Benchmark for Na3SmMn3O3(AsO4)3 (P63/m)

Volume. Measurements give 12.80 Å³/atom (293 K, diffraction). Calculations give 12.85 Å³/atom with r2SCAN+U.